Computed values

Within GGA-PBE, V2AlO4 (space group I4_1/amd, tetragonal) (-1.5% biaxial strain in the (001) plane) is found to have a strain normal to the (001) plane of 1.363 %.

Within PET-OMat-S (machine-learned potential), Zr3N4 (space group Fd-3m) is found to have a shear modulus (Hill average) of 79.57 GPa, a Young's modulus (Hill average) of 210.0 GPa, an elastic constant C11 of 270.0 GPa, an elastic constant C12 of 156.1 GPa, an elastic constant C44 of 99.54 GPa and a Poisson's ratio (Hill average) of 0.320. Experiment gives Zr3N4 (Pnma) a Young's modulus of 171.5 GPa (film, mean of five paired hardness and modulus readings).

breithauptite (NiSb) (-1% uniaxial strain along [0001]) was studied in r²SCAN (remark: without LO-TO splitting), where its top optical phonon equals 269 cm⁻¹.

Within MACE-MPA-0+D3(BJ) (machine-learned potential), AlTaO4 (space group I-4m2, tetragonal) is found to have a volume of 11.6 Å³ per atom. Experimentally, AlTaO4 (C2/m) has a volume of 11.73 Å³/atom (diffraction).

Within GGA-PBE, PbSiGe2 (space group P-4m2, tetragonal) (P-4m2 order) is found to have a lattice constant a of 4.205 Å, a lattice constant c of 6.121 Å, a density of 5.839 g/cm³ and a mean distance to the nearest neighbour of 2.548 Å.

Within GGA-PBEsol, K3GaF6 (space group Fm-3m, cubic) is found to have a calculated smallest direct gap of 5.861 eV.

Within LDA, GeSSe (space group P2/m, monoclinic) is found to have an energy of formation of -0.24 eV per atom.

Within r2SCAN+rVV10, HfSnO4 (space group P-3m1, trigonal) is found to have a mean electron mass of 0.44 electron masses.

Within SevenNet-l3i5 (machine-learned potential), La2RuAlO6 (space group R-3, rhombohedral) (-1% uniaxial strain along [0001]) is found to have an energy relative to the unstrained cell of 0.552 meV/atom and a uniaxial stress, positive in tension of -1.482 GPa.

Within HSE06@PBE, Cs2CdS2O6 (space group R-3m, rhombohedral) is found to have a calculated band gap of 4.89 eV.

Sr2HfTiO6 (space group Fm-3m, cubic) (-2% biaxial strain in the (001) plane) was studied in GGA-PBEsol (remark: doubtful), where its energy relative to the unstrained cell equals 13.94 meV/atom.

ordered Ga0.75Al0.25Sb (space group Cc, monoclinic) was studied in PET-OMat-S (machine-learned potential), where its energy relative to the Pm order equals 0.032 meV/atom.

BiAs (space group R3m) (on the lattice of BiSb) was studied in PET-OMAD-S (machine-learned potential) (remark: without LO-TO splitting), where its top optical phonon equals 145 cm⁻¹.

Within r²SCAN, Fe3Ag2TeO8 (space group P-1, triclinic) is found to have a net moment of 0.30 μB per atom.

RuFeS4 (space group P2/m) (+1.5% biaxial strain in the (010) plane) was studied in GGA-PBEsol, where its lowest optical phonon at the zone centre (negative if imaginary) equals 178.4 cm⁻¹.

Within vdW-DF-C09, CsCl-type LiAg (space group Pm-3m, cubic) (+2% uniaxial strain along [110], other dimensions held) is found to have a density of states within about 0.2 eV of the Fermi level of 0.289 states/eV per atom, an energy relative to the unstrained cell of 2.006 meV/atom and a uniaxial stress, positive in tension of 1.981 GPa.